Simulation summary

Compound  Space group  System  Functional  Remark  Result  lab value
yttrium aluminum silicide Y₂AlSi₂  Immm  -  r2SCAN+rVV10  -  DOS within ~0.4 eV of E_F 0.401 states/eV per atom  -
indium gallium sulfide InGaS₃  R3c  -  PBEsol  -  theoretical lowest direct bandgap 0.531 eV  InGaS3 (P61): band gap 2.73 eV (imaging spectroscopic ellipsometry)
cadmium zinc oxide CdZnO₂  R3m  (112̄0) surface plane, 3.4 Å slab  PBEsol  -  ionisation energy 5.6 eV  -
magnesium zinc oxide Mg₂ZnO₃  Immm  (001) surface plane, 9.1 Å slab  PBEsol0  -  theoretical lowest direct bandgap 3.508 eV  -
MgZnS2  R3m  (11-20) surface, 3.9 Å film  PBEsol  -  theoretical band gap 3.2 eV  -
ZrSnS4  C2/m  -  PBE+D3(BJ)  -  volume per atom 22 Å³ per atom  -
scandium titanium nitride Sc₃TiN₄  Pm3̄m  In replacing Ti (In_Ti), 1 out of 4  PBE  -  ΔE_sub 4.6 eV  -
tantalum pentoxide(010) surface  Cmmm  19.7 Å slab  PBE  -  ionisation energy 5.6 eV  -
indium gallium arsenide InGa₄As₅  Imm2  (100) surface plane, 8.3 Å slab  HSE06  -  CBM depth below vacuum 3.7 eV  -
W₂MoGe₂Si₄  Cm  neutral interstitial N (Nᵢ), 27-atom supercell  PBE  -  maximum host-atom displacement Δr_max 0.191 Å  -
Al₃P₂As  P3m1  neutral P vacancy (V_P) (site 1 of 2), 24-atom supercell  r2SCAN  doubtful: the moment doesn't fit the electron count, so bands are partly filled on this k-mesh  total spin magnetic moment of the cell 0.778 μB; maximum local spin moment 0.055 μB  -
lanthanum lutetium oxide  P2₁/m  -  RPBE  -  effective mass of electrons 1.50 m₀  -